How well do first-principles methods describe LiAsO3 (C2/c)?

Volume: calculated: r2SCAN+D4 11.39 Å³/atom; r2SCAN+rVV10 11.33 Å³/atom; HSEsol 11.43 Å³/atom; HSE06 12.48 Å³/atom; r2SCAN 11.6 Å³/atom | lab: 11.80 Å³/atom (diffraction)
Density: calculated: HSEsol 3.77 g/cm³; r2SCAN+rVV10 3.81 g/cm³; r2SCAN 3.72 g/cm³; r2SCAN+D4 3.79 g/cm³; HSE06 3.44 g/cm³ | lab: 3.66 g/cm³ (single crystal, pycnometry)